- monoclinic ordered Ge0.5Si2Sn0.5C2 [Cm]: LDA DOS near EF (about ±0.2 eV) 0.084 states/eV per atom
- monoclinic PdPtB [P2/m], +0.75% biaxial strain parallel to (001): r2SCAN+SOC DOS near EF (about ±0.2 eV) 0.264 states/eV per atom
- BaLaFeTaO6 [I-4], -2.4% uniaxial strain along [100]: r2SCAN-L DOS near EF (about ±0.2 eV) 0.115 states/eV per atom, spin polarisation in the vicinity of the Fermi level -100 %, maximum spin magnetic moment on a single atom 3.550 Bohr magnetons
- Sc6CoSe2 [P-62m]: PBEsol DOS near EF (about ±0.2 eV) 1.207 states/eV per atom
- cubic Pd3Sn [Fm-3m]: SCAN DOS near EF (about ±0.2 eV) 0.397 states/eV per atom, avg. Fermi velocity vF 8.862 10⁵ m/s
- Ni [Fm-3m], +1.5% biaxial strain in the (110) plane, other dimensions held: PBEsol+SOC DOS near EF (about ±0.2 eV) 1.726 states/eV per atom, maximum spin magnetic moment on a single atom 0.625 Bohr magnetons, largest magnitude of the atomic orbital moment μL 0.048 Bohr magnetons [experimental value: unstrained Ni (Fm-3m): ordered moment 0.6 μB (for Ni, reduced to saturation at 0 K)]
- TiMoMn4 [F-43m], -0.8% biaxial strain in the (001) plane: PBEsol (remark: doubtful: the average over energy may be far from the value at the Fermi level itself, and can even change the other way) DOS near EF (about ±0.2 eV) 1.579 states/eV per atom
- MnP-type IrSi [Pnma], +1.5% uniaxial strain along [010]: vdW-DF2 DOS near EF (about ±0.2 eV) 0.577 states/eV per atom, uniaxial normal stress (compression negative) 0.981 GPa
- monoclinic GeBiTe3 [P2_1/m]: r2SCAN+rVV10 DOS near EF (about ±0.2 eV) 0.485 states/eV per atom
- orthorhombic Mo2RhCu5 [Amm2]: HSE06 DOS near EF (about ±0.2 eV) 0.509 states/eV per atom
- trigonal Nb2MoS2Se4 [P3m1]: rev-vdW-DF2 DOS near EF (about ±0.2 eV) 0.606 states/eV per atom
- tetragonal BaCoGa6 [P4/mmm], P = 5 GPa: r²SCAN DOS near EF (about ±0.2 eV) 0.431 states/eV per atom